First-principles data

[MACE-MPA-0 (machine-learned potential)] CoCuTi6 [P-6m2, no. 187]: average volume per atom = 15.2 Å3/atom
[DFT-PBE] cubic BaZrO3 [Pm-3m], at 12 GPa: lowest zone-center optical phonon frequency (negative if imaginary) = 123.0 cm^-1
[DFT-PBE] Au6Co2Sn3Sr3 [C2/m, no. 12]: highest spin magnetic moment among all atomic sites = 1.420 μB
[DFT-PBEsol] γ′-Fe3NNi (remark: doubtful): density of states within about 0.2 eV of the Fermi energy = 1.123 states/eV per atom
[DFT-PBEsol] B2MnNiP2 [Pm, no. 6], +2.4% biaxial strain in the (010) plane: magnetization M = 0.30 Bohr magnetons per atom
[DFT-PBEsol] low-temperature monoclinic barium bismuthate [P2_1/c, no. 14]: average volume per atom = 16.4 Å3/atom; vs measured: volume = 16.36 Å³/atom (diffraction)
[PBE+D3(BJ)] Pt2SSe3 [Cm, no. 8], +1.6% biaxial strain in the (100) plane: density of states within about 0.2 eV of the Fermi energy = 0.206 states/eV per atom, strain energy = 5.879 meV per atom, direction-averaged in-plane stress σ_ip (positive for tension) = 3.154 GPa
[PET-OMat-S (machine-learned potential)] potassium hexabromoselenate (K2SeBr6) [Fm-3m, no. 225]: formation energy per atom = -1.04 eV per atom